Computed values

formula & space group & theory & result & experiment \\
\hline
trigonal NpCaNaBr$_{6}$ & P-31c & r2SCAN+rVV10 shifted to the HSE06 gap & refractive index at long wavelengths 1.76; electronic permittivity 3.10; refractive index at 589 nm 1.79; birefringence at long wavelengths 0.041; birefringence at 589 nm 0.047; Abbe number 35 & - \\
RbHoP4O12 & P21/c & r2SCAN shifted to the HSE06 gap & refractive index at long wavelengths 1.61; electronic permittivity 2.60; refractive index at 589 nm 1.62; birefringence at long wavelengths 0.009; birefringence at 589 nm 0.009; Abbe number 81 & - \\
alabandite (MnS) & - & r2SCAN shifted to the HSE06 gap & refractive index at long wavelengths 2.64; electronic permittivity 6.96; refractive index at 589 nm 2.79; Abbe number 14; onset of direct absorption at 1 per μm 3.55 eV; theoretical onset above band gap 0.68 eV & refractive index 2.7 (alabandite, at 671 nm), electronic permittivity 6.8 (powder, analysis of reststrahlen reflectance) \\
monoclinic YHoNa$_{2}$S$_{4}$ & P2/m & r2SCAN shifted to the HSE06 gap & refractive index at long wavelengths 2.21; electronic permittivity 4.87; refractive index at 589 nm 2.31; birefringence at long wavelengths 0.109; birefringence at 589 nm 0.135; Abbe number 16 & - \\
orthorhombic Sc$_{2}$BiSbO$_{8}$ & Cmmm & r2SCAN shifted to the HSE06 gap & refractive index at long wavelengths 2.09; electronic permittivity 4.35; refractive index at 589 nm 2.17; birefringence at long wavelengths 0.148; birefringence at 589 nm 0.166; onset of direct absorption at 1 per μm 2.82 eV & - \\
rhombohedral HgAs & R-3m & r2SCAN+rVV10 shifted to the HSE06 gap & refractive index at long wavelengths 3.81; electronic permittivity 14.5; refractive index at 589 nm 5.09; birefringence at long wavelengths 0.072; birefringence at 589 nm 0.565; onset of direct absorption at 1 per μm 1.44 eV & - \\
Cr3TeI6Cl & P3m1 & r2SCAN+U+rVV10 shifted to the HSE06 gap & refractive index at long wavelengths 2.65; electronic permittivity 7.01; refractive index at 589 nm 3.51; birefringence at long wavelengths 0.148; birefringence at 589 nm 0.331; onset of direct absorption at 1 per μm 1.84 eV & - \\
monoclinic FrPN$_{2}$ & C2/c & r2SCAN shifted to the HSE06 gap & refractive index at long wavelengths 1.83; electronic permittivity 3.36; refractive index at 589 nm 1.86; birefringence at long wavelengths 0.089; birefringence at 589 nm 0.091; Abbe number 45 & - \\
tarbuttite (Zn$_{2}$PO$_{5}$H) & - & r2SCAN shifted to the HSE06 gap & refractive index at long wavelengths 1.67; electronic permittivity 2.78; refractive index at 589 nm 1.68; birefringence at long wavelengths 0.030; birefringence at 589 nm 0.031; Abbe number 67 & refractive index 1.713 (at 589 nm, greatest principal value) \\
K2Sc(CO3)(PO4) & P21/m & r2SCAN shifted to the HSE06 gap & refractive index at long wavelengths 1.55; electronic permittivity 2.40; refractive index at 589 nm 1.56; birefringence at long wavelengths 0.076; birefringence at 589 nm 0.080; Abbe number 60 & - \\
rhombohedral NdBr$_{2}$F & R3m & r2SCAN+rVV10 shifted to the HSE06 gap & refractive index at long wavelengths 1.90; electronic permittivity 3.60; refractive index at 589 nm 1.94; birefringence at long wavelengths 0.011; birefringence at 589 nm 0.012; Abbe number 32 & - \\
orthorhombic CoAgFr$_{2}$F$_{6}$ & Immm & r2SCAN+U shifted to the HSE06 gap & refractive index at long wavelengths 1.72; electronic permittivity 2.96; refractive index at 589 nm 1.78; birefringence at long wavelengths 0.020; birefringence at 589 nm 0.061; Abbe number 9.9 & - \\